TaZrCN [R3m] / r2SCAN+SOC / electronic DOS in a window of about ±0.2 eV centered on the Fermi energy 0.291 states/eV per atom / average band velocity magnitude at E_F 7.531 10⁵ m/s
CaO4Br2 [Ccce] / BLYP+D3(BJ) / K_0 38 GPa
CdInAsS [R3m] / DFT-HSE06 / ΔH_f -0.6 eV/atom
chalcostibite CuSbS2 [Pnma] / TPSSh / calculated lowest direct bandgap 1.513 eV [experiment: smallest direct gap = 1.41 eV (orthorhombic chalcostibite, powder, UV-VIS-NIR diffuse reflectance)]
Ag2HgGeTe4 [I-4] / SG4 / lowest Γ-point phonon frequency excluding acoustic modes (imaginary reported as negative) 18.96 cm-1
Hf2PdIn [P4/mmm] / DFT (LDA) / electronic DOS in a window of about ±0.2 eV centered on the Fermi energy 0.729 states/eV per atom / average band velocity magnitude at E_F 4.056 10⁵ m/s
IrNiSn4 [P4/mmm] / SevenNet-0 (machine-learned potential) / mean atomic volume 22 Å³ per atom
AgAlS2 [P3m1], +2.25% shear strain between [0001] and [11-20] / DFT-r2SCAN / calculated lowest direct bandgap 2.373 eV [experiment: unstrained AgAlS2 (chalcopyrite, I-42d): band gap = 3.13 eV]
ZnO [P3m1], -1.2% biaxial strain in the (0001) plane / DFT-HSE06 (remark: without LO-TO splitting) / highest Γ-point phonon frequency 583 cm-1 [experiment: ZnO (P63mc): highest zone-centre phonon = 552 cm⁻¹ (the silent B1 mode, at 10 K, by inelastic neutron scattering, on a single crystal)]
Sc4Au3In [R-3m], +1% biaxial strain in the (10-10) plane / DFT-r2SCAN / lattice strain Δd/d_0 of the (10-10) planes -0.941 %
Zr2TiRh [P4/mmm] / r2SCAN+rVV10 / ΔH_f -0.4 eV/atom
PbZn3Te4 [P-43m] / TPSSh / calculated lowest direct bandgap 1.699 eV